1. Ca2TiSiO6 (Fm-3m): PET-OMat-S (machine-learned potential) volume per atom 10.5 Å^3/atom [lab value: volume = 10.17 Å³/atom (diffraction)]
2. Al1 N2 Y1 (P4/mmm), using the ScAlN2 cell parameters: PBEsol (remark: without LO-TO splitting) ω_max(Γ) 779 cm^-1
3. Hf1 Se4 Ta1 (P2/m): PBE+D3(BJ) volume per atom 22.3 Å^3/atom
4. Pb1 Te3 Zr1 (P63/mmc): PET-OMat-S (machine-learned potential) (remark: without LO-TO splitting) ω_max(Γ) 226 cm^-1
5. As2 Ni4 Zr1 (P42/mnm), +1% (001) biaxial strain: PBEsol strain component in the direction normal to (001) -1.017 %
6. Bi2 La1 Nd1 (R-3m), -3% (0001) biaxial strain: PBE volume per atom 35.0 Å^3/atom
7. rutile HfO2: PBEsol softest optical mode frequency at q = 0 (negative if unstable) 96.33 cm^-1, direction-averaged optical dielectric constant 4.723, static refractive index n(0) averaged over directions 2.173, birefringence Δn (ne − no) 0.134 [lab value: HfO2 (phase not stated): electronic permittivity = 4 (refractive index squared), refractive index = 1.95 (infrared)]
8. Cd1 O6 Sn2 Zn1 (R3): SevenNet-l3i5 (machine-learned potential) softest optical mode frequency at q = 0 (negative if unstable) 97.39 cm^-1
9. Al6 Cu1 Pt2 (I4/mmm), +1.5% biaxial strain in (001), no Poisson relaxation: r²SCAN+SOC mean density of states in a window of roughly ±0.2 eV centred on EF 0.354 states/eV per atom, energy relative to the unstrained structure 6.429 meV per atom, direction-averaged in-plane stress σip (positive for tension) 3.928 GPa
10. γ-Si3N4 (Fd-3m), at 15 GPa: LDA (remark: doubtful: it includes the strain energy of another functional's geometry) ΔH relative to P63/m -114.2 meV per atom
11. Ba1 O6 Pb1 Zr2 (I4mm): HSE06 calculated min. direct gap 4.952 eV
12. 2H-WS2 (P63/mmc): LDA electron band mass 0.56 mₑ
13. InPO4 (P3121): MACE-MPA-0 (machine-learned potential) C44 16.25 GPa, νH 0.242, aggregate compressional wave velocity VP 3.365 km s⁻¹, polycrystalline transverse sound velocity 1.963 km s⁻¹, elastic Debye temperature θD 260.2 K
14. Ge1 Si1 Sn2 (R3m): PBEsol (remark: without LO-TO splitting) ω_max(Γ) 365 cm^-1
15. Al2AsN (Cm), -1% biaxial strain in the (010) plane: PBEsol volume per atom 15.4 Å^3/atom
16. CaB2SnO6 (R-3): AM05 (remark: doubtful) reciprocal of the direction-averaged inverse hole effective mass 2.801 mₑ